{"compound": "rhombohedral Co2Fe5Pt", "space_group": "R3m", "system": "+1.5% (0001) biaxial strain", "method": "GGA-PBEsol", "net moment [μB/atom]": 2.2}
{"compound": "tetragonal AlO2SY", "space_group": "P4mm", "method": "GGA-PBEsol", "shear modulus (Hill average) [GPa]": 68.60, "Young's modulus (Hill average) [GPa]": 174.1, "elastic constant C11 [GPa]": 248.4, "elastic constant C12 [GPa]": 111.4, "elastic constant C13 [GPa]": 65.55}
{"compound": "tetragonal Co5Ni2PdPt2", "space_group": "P4/mmm", "method": "MS-B86bl", "density of states within about 0.2 eV of the Fermi level [states/eV per atom]": 0.922, "spin polarisation near the Fermi level [%]": -64.03, "largest spin moment on one atom [μB]": 1.998}
{"compound": "FeSi-type RuSi", "space_group": "P213", "system": "+1.5% biaxial strain in the (111) plane", "method": "HSE", "lattice constant a [Å]": 4.717, "density [g/cm³]": 8.175, "mean distance to the nearest neighbour [Å]": 2.372, "shortest distance from Si to its first shell of neighbours [Å]": 2.349, "longest distance from Si to its first shell of neighbours [Å]": 2.963, "experiment": "unstrained RuSi (FeSi type (B20), P213): a = 4.73 Å; unstrained RuSi (cubic, T^4, P213): density = 8.3 g/cm³"}
{"compound": "tetragonal Ag2SiTe4Zn", "space_group": "I-4", "method": "GGA-PBEsol", "volume [Å³/atom]": 29}
{"compound": "tetragonal O2Si", "space_group": "I-42d", "system": "at p = 6 GPa", "method": "HSE", "mean electron mass [m_e]": 0.50, "experiment": "O2Si (amorphous): electron mass = 0.5 m_e (film, tunnelling effective mass, thermally grown thin oxide, Fowler-Nordheim tunnelling)"}
{"compound": "cubic O6RuSr2Zr", "space_group": "Fm-3m", "method": "r2SCAN+rVV10", "net moment [μB/atom]": 0.2}
{"compound": "trigonal AgCl6NiRh", "space_group": "P-31m", "method": "r2SCAN+rVV10", "density [g/cm³]": 4.171, "mean distance to the nearest neighbour [Å]": 2.381, "lattice constant a [Å]": 6.205, "lattice constant c [Å]": 11.52, "mean distance from the Ag site to its 3 nearest neighbours [Å]": 2.427}
{"compound": "monoclinic Mo3Nb", "space_group": "P21/m", "method": "r²SCAN", "density of states within about 0.2 eV of the Fermi level [states/eV per atom]": 0.647}
{"compound": "Mo2S2SeTe", "system": "2D form", "method": "HSE", "remark": "doubtful", "electron affinity [eV]": 4.2}
{"compound": "monoclinic CCsN", "space_group": "Cc", "system": "at p = 0.5 GPa", "method": "GGA-PBEsol", "shear modulus (Hill average) [GPa]": 3.52, "Young's modulus (Hill average) [GPa]": 9.78, "Poisson's ratio (Hill average)": 0.391}
{"compound": "triclinic CuGaMnS3", "space_group": "P1", "system": "90° magnetic spiral", "method": "WC", "net moment [μB/atom]": 0.0}
{"compound": "NiAs-type BaO", "method": "LDA", "bulk modulus [GPa]": 83, "experiment": "BaO (Fm-3m): bulk modulus = 72 GPa (powder)"}
{"compound": "triclinic NaO4Se", "space_group": "P-1", "method": "r²SCAN", "onset of strong absorption (10 per μm) [eV]": 4.967, "reflectance at 589 nm [%]": 7.510, "refractive index at 589 nm": 1.755, "extinction coefficient at 589 nm": 0.000, "refractive index at 193 nm": 1.836, "extinction coefficient at 193 nm": 0.611}
{"compound": "Fe2CoAlC", "space_group": "P4/mmm", "method": "PET-OMat-S (machine-learned potential)", "remark": "without LO-TO splitting", "top optical phonon [cm-1]": 677}
{"compound": "HfCuSn", "space_group": "P63mc", "method": "PET-OMat-S (machine-learned potential)", "volume [Å³/atom]": 19}
{"compound": "tetragonal CuMn4Nb5", "space_group": "P4/mmm", "method": "MACE-MPA-0 (machine-learned potential)", "lowest optical phonon at the zone centre (negative if imaginary) [cm⁻¹]": 48.47}
{"compound": "tetragonal NaNbO6W", "space_group": "P-421m", "system": "-1% (001) biaxial strain", "method": "r²SCAN", "hole mass (harmonic mean over directions) [m_e]": 3.023, "energy relative to the unstrained cell [meV/atom]": 2.449, "mean in-plane stress, positive in tension [GPa]": -2.810}
{"compound": "tetragonal InPt3", "space_group": "I4/mmm", "method": "rev-vdW-DF2", "bulk modulus [GPa]": 203}
{"compound": "tetragonal Nb3Ta2", "space_group": "I4/mmm", "system": "lattice fixed to that of Ta2Mo3", "method": "r²SCAN", "density of states within about 0.2 eV of the Fermi level [states/eV per atom]": 1.276, "shear modulus (Hill average) [GPa]": 55.43, "Young's modulus (Hill average) [GPa]": 155.1, "elastic constant C11 [GPa]": 354.7, "elastic constant C12 [GPa]": 203.9, "elastic constant C13 [GPa]": 207.6}
{"compound": "NaLiGeTeO6", "space_group": "R3", "system": "+2% biaxial strain in the (0001) plane", "method": "PBE0", "calculated smallest direct gap [eV]": 5.732}
{"compound": "AgFeSnSe4", "space_group": "Imma", "method": "PBEsol+DMFT", "largest lasting moment of a d shell in the paramagnet [μB]": 0.968, "largest instantaneous moment of a d shell [μB]": 1.778, "mass enhancement of the quasiparticles": 1.924}
{"compound": "tetragonal C6NbSi5", "space_group": "P-4m2", "method": "GFN1-xTB (tight binding)", "volume [Å³/atom]": 12}
{"compound": "orthorhombic AgAu3Bi2In2", "space_group": "Pmm2", "method": "HSE", "calculated band gap [eV]": 0.0}